Crystal; Symmetry; Case; experiment; Method; Remark; Result
Pb2CdBi2; I4/mmm, #139; -; -; HSE06; doubtful: it relaxed to a cell whose proportions differ from the given one's by over 8%; formation energy per atom 0.18 eV/atom
ordered Sn0.75Ge0.25Te; R3m, #160; -; -; PET-MAD-S 1.6 (machine-learned potential); -; volume 32.2 Å3/atom
MgScAu4Zn2; R-3m, #166; R-3m ordered phase, 100% dissimilar pairs; -; r2SCAN; -; theoretical bandgap energy 0.00 eV
Mg2Sc2Au; I4/mmm; -; -; LDA; doubtful: it includes the strain energy of another functional's geometry; formation energy per atom -0.35 eV/atom
Co2InAg3Au4; Amm2, #38; -; -; SevenNet-l3i5 (machine-learned potential); not the ground state; formation energy per atom 0.10 eV/atom
SiO2; P1; -; volume = 14.74 Å³/atom (diffraction); MACE-MPA-0+D3(BJ) (machine-learned potential); -; volume 17.2 Å3/atom
Na2BaSrB2O6; Cm, #8; biaxial ε_∥ = +2%, (100) plane; -; PBEsol; -; theoretical smallest direct gap 3.635 eV
Nb3MoC4; R-3m, #166; -; -; r2SCAN; -; volume 11.0 Å3/atom
CO2-III; Cmce; -; -; HSE06+D3; doubtful: two programs disagree under rVV10; "lattice parameter a 5.581 Å; b-axis length 4.969 Å"
Mg2CoCu3O6; Pm, #6; parallel (FM) spin order; -; r2SCAN; -; volume 9.8 Å3/atom
ordered HfSe0.5S0.5; P-3m1, #164; -; -; MACE-MPA-0 (machine-learned potential); -; minimum optical phonon frequency ω_min at the Γ point (imaginary modes negative) 36.01 cm-1
RaMoF6; R-3m, #166; biaxial ε_∥ = +2%, (11-20) plane; -; PBEsol; -; volume 15.7 Å3/atom
A15 Cr3Rh; Pm-3n; +3% shear strain between [110] and [001]; -; HSE06; -; "N(E) within ~0.2 eV of E_F 0.811 states/eV per atom; total energy per atom referenced to zero strain 1.687 meV atom⁻¹; σ_shear 1.687 GPa"
LiTaO2; P63/mmc, #194; -; -; r2SCAN; -; formation energy per atom -2.62 eV/atom
CdHg4Se3STe; C2221, #20; biaxial ε_∥ = -2%, (010) plane; -; r2SCAN; -; "longest Te bond length in the first coordination shell 2.806 Å; ε_⊥ (normal to the (010) plane) 2.983 %"
AgCuHgSnTe4; I-4; +3% uniaxial strain along [100], other dimensions held; -; r2SCAN; -; "total energy per atom referenced to zero strain 4.906 meV atom⁻¹; stress along the uniaxial loading direction (positive for tension) 1.683 GPa"
monoclinic carbon tetrabromide; -; at a pressure of 6 GPa; -; rVV10; doubtful; orientationally averaged effective hole mass (harmonic average) 0.982 mₑ
Hf3Zr3Ge2Si; P-62m, #189; -; -; PET-OMat-S (machine-learned potential); without LO-TO splitting; highest optical phonon frequency at Γ 411 cm-1
Hf2S2SeTe; Cm, #8; at a pressure of 2 GPa; -; LDA; -; N(E) within ~0.2 eV of E_F 0.100 states/eV per atom
HP1-silicon disulfide; P21/c, #14; ε = -3.6% along [001], all other strain components zero; -; HSE06+D3; -; "average nearest-neighbor distance 2.118 Å; minimum first-shell coordination distance d_min of Si 2.115 Å; longest Si bond length in the first coordination shell 2.127 Å"
TaNbO5; Pm, #6; -; -; HSE06; -; theoretical bandgap energy 3.10 eV
VSn; P213; -; -; HSE06; -; volume 17.4 Å3/atom
Pt4S5Te3; Pm; +4.5% shear strain between [100] and [010]; -; rev-vdW-DF2; -; theoretical bandgap energy 0.00 eV
MgLi3; Pm-3m, #221; -; -; PBEsol; -; minimum optical phonon frequency ω_min at the Γ point (imaginary modes negative) 214.9 cm-1
ZnTe; F-43m; +3.38% shear strain between [110] and [001]; unstrained ZnTe (F-43m): band gap = 2.39 eV (2 K); DD-PBE0; -; theoretical bandgap energy 1.71 eV
hafnium silicate; Cmmm, #65; +2.4% biaxial strain in (010), no Poisson relaxation; -; AM05; -; theoretical smallest direct gap 1.696 eV
SrScIr2Ga2; P-3m1, #164; -; -; vdW-DF2; without LO-TO splitting; highest optical phonon frequency at Γ 205 cm-1
FeCoAl2; P4/mmm, #123; P4/mmm ordered phase, 67% dissimilar pairs; -; r2SCAN+rVV10; doubtful; volume 11.7 Å3/atom
kesterite Cu2ZnSnSe4; I-4; +2.25% biaxial strain in the (110) plane; -; r2SCAN; -; "total energy per atom referenced to zero strain 8.102 meV atom⁻¹; average in-plane stress (tensile positive) 2.413 GPa"
CdO; Fm-3m; +2% biaxial strain in the (001) plane; -; PET-MAD-S 1.6 (machine-learned potential); -; "total energy per atom referenced to zero strain 6.511 meV atom⁻¹; average in-plane stress (tensile positive) 3.799 GPa"
Sn2PtTe6; P-3m1, #164; -; -; LDA; -; N(E) within ~0.2 eV of E_F 0.429 states/eV per atom
Ti3SiC; Pm-3m, #221; -; -; SevenNet-l3i5 (machine-learned potential); -; formation energy per atom -0.71 eV/atom